Crystal & Space group & Case & Functional & Calculated lowest direct band-gap energy E$_{dir}$ [eV] & measured \\
\hline
Zr$_{2}$GeSiO$_{8}$ & I-4 & - & DFT-PBEsol & 4.044 & - \\
AlN & F-43m & +1.6% biaxial strain in the (110) plane & HSE06@PBE & 4.986 & AlN (F-43m): smallest direct gap 5.93 eV (film, spectroscopic ellipsometry) \\
γ-silicon nitride & Fd-3m & (001) biaxial strain, ε = +1.5% & r2SCAN+D3(BJ) & 3.763 & unstrained Si3N4 (c (cubic), Fd-3m): band gap 4.8 eV \\
Al$_{2}$InScO$_{6}$ & P-3m1 & uniaxially strained by +2% along [11-20] & DFT-HSE06 & 4.739 & - \\
Cu$_{4}$OS & P-43m & - & DFT-HSE06 & 2.404 & - \\
ordered GaP$_{0.5}$As$_{0.5}$ & Cmm2 & -3% uniaxial deformation along [100], cell otherwise fixed & DFT-PBEsol & 1.044 & GaP0.5As0.5 (alloy, F-43m): smallest direct gap 2.04 eV (polycrystal, 1e+17 carriers per cm³, 300 K, electroreflectance) \\
low quartz (silica) & - & under 16 GPa & optB88-vdW & 6.809 & SiO2 (P42/mnm) at ambient pressure: optical gap 8.75 eV (single crystal, 290 K, optical absorption threshold) \\
Ta$_{2}$SrBa$_{3}$O$_{9}$ & P-3m1 & (11-20) biaxial strain, ε$_{∥}$ = +1.6%, ε$_{⊥}$ = 0 & DFT-r2SCAN & 4.072 & - \\
galena (PbS) & Fm-3m & at 2 GPa & GW (G0W0@PBE) & 0.615 & PbS (rocksalt, Fm-3m) at ambient pressure: smallest direct gap 0.41 eV (300 K) \\
Al$_{3}$GaMg$_{2}$O$_{8}$ & Cm & +1.5% uniaxial deformation along [010], cell otherwise fixed & PBEsol+D3 & 3.236 & - \\
ordered Hf$_{0.5}$Zr$_{0.5}$O$_{2}$ & Cmmm & +3% uniaxial deformation along [100], cell otherwise fixed & HSE06@PBE & 5.484 & - \\
ZrHf$_{3}$S$_{3}$Se$_{5}$ & P3m1 & (0001) biaxial strain, ε = +2.4% & HSE06@PBE & 2.163 & - \\
ordered Cd$_{0.875}$Hg$_{0.125}$Se & P3m1 & - & HSE06@PBE & 0.977 & - \\
NaGe$_{3}$P$_{3}$ & Pmc2$_{1}$ & (001) biaxial strain, ε$_{∥}$ = -3%, ε$_{⊥}$ = 0 & DFT-PBE & 1.620 & - \\
zinc-blende cadmium sulfide & F-43m & - & HSE06@PBE & 2.018 & band gap 2.42 eV (sphalerite, 298 K) \\
TiHfSrBaO$_{6}$ & F-43m & (001) biaxial strain, ε = -2.4% & DFT-PBEsol & 2.425 & - \\